FePtNi<sub>2</sub> [Pmma, no. 51] by PET-OMat-S (machine-learned potential) -> atomic volume 12.4 Å^3/atom
Mo<sub>4</sub>S<sub>3</sub>Se<sub>4</sub>Te [Pm, no. 6] by rev-vdW-DF2 -> atomic volume 20.0 Å^3/atom
Ag<sub>2</sub>AuSn [F-43m, no. 216] by DFT (PBEsol) -> atomic volume 18.5 Å^3/atom
CsBi2 [Fd-3m] by DFT (PBEsol) -> atomic volume 37.3 Å^3/atom
Se [P3121], +1% biaxial strain in the (0001) plane by PBE+D3(BJ) -> atomic volume 24.8 Å^3/atom; vs experiment: unstrained Se (P3121): volume 26.10 Å³/atom (diffraction)
Li<sub>4</sub>SbTaO<sub>6</sub> [C2, no. 5] by MACE-MPA-0 (machine-learned potential) -> atomic volume 10.9 Å^3/atom
L12 Pd<sub>3</sub>Fe, +1.2% biaxial strain in the (001) plane by PET-OMat-S (machine-learned potential) -> atomic volume 14.8 Å^3/atom
CdNaAgSnSe<sub>4</sub> [C2, no. 5], at 2 GPa by PET-OMat-S (machine-learned potential) -> atomic volume 25.9 Å^3/atom
MgGe<sub>2</sub>Sn<sub>3</sub>O<sub>6</sub> [P4mm, no. 99] by rev-vdW-DF2 -> atomic volume 16.7 Å^3/atom
PtS<sub>2</sub> [P-3m1, no. 164] by DFT-LDA -> atomic volume 16.5 Å^3/atom; vs experiment: volume 18.26 Å³/atom (diffraction)
CdSO4 [Cmcm] by DFT (PBEsol) -> atomic volume 13.2 Å^3/atom; vs experiment: CdSO4 (Pmn21): volume 12.12 Å³/atom (diffraction)
B2 RhAl [Pm-3m, no. 221] by DFT (PBE) -> atomic volume 13.5 Å^3/atom
BaZnO<sub>2</sub> [P3<sub>1</sub>21, no. 152] by DFT (PBE) -> atomic volume 17.4 Å^3/atom; vs experiment: volume 17.00 Å³/atom (diffraction)
cubic BaTiO3 [Pm-3m], -1.5% biaxial strain in the (110) plane by SevenNet-0 (machine-learned potential) -> atomic volume 12.9 Å^3/atom; vs experiment: unstrained BaTiO3 (Pm-3m): volume 12.86 Å³/atom (diffraction)
Nb2TiVO8 [Cm] by DFT (PBEsol) -> atomic volume 12.5 Å^3/atom
TaSi<sub>2</sub> [Fddd, no. 70] by DFT-LDA -> atomic volume 14.2 Å^3/atom; vs experiment: TaSi2 (P6422): volume 14.47 Å³/atom (diffraction)
Pt<sub>2</sub>HgTe<sub>3</sub> [P-3m1, no. 164] by MACE-MPA-0 (machine-learned potential) -> atomic volume 26.2 Å^3/atom
PdNiSi<sub>2</sub> [P2<sub>1</sub>/m, no. 11], -0.75% biaxial strain in the (001) plane by DFT (PBEsol) -> atomic volume 13.1 Å^3/atom
MgAu<sub>2</sub>SiS<sub>4</sub> [Pmn2<sub>1</sub>, no. 31] by r2SCAN+D4 -> atomic volume 21.3 Å^3/atom
Ta<sub>3</sub>VN<sub>4</sub>O<sub>4</sub> [Cm, no. 8], +3% uniaxial strain along [010] by SevenNet-l3i5+D3(BJ) (machine-learned potential) -> atomic volume 13.4 Å^3/atom
ZrPtGe [F-43m] by DFT (PBEsol) -> atomic volume 19.2 Å^3/atom; vs experiment: ZrPtGe (Pnma): volume 16.91 Å³/atom (295 K, diffraction)
Sn<sub>3</sub>Ge<sub>2</sub>Si [P3m1, no. 156] by MACE-MPA-0 (machine-learned potential) -> atomic volume 28.0 Å^3/atom
ThRu3Si2 [P6/mmm] by DFT (PBEsol) -> atomic volume 16.1 Å^3/atom
TiSe [P6<sub>3</sub>/mmc, no. 194] by vdW-DF-C09 -> atomic volume 17.1 Å^3/atom; vs experiment: volume 17.06 Å³/atom (diffraction)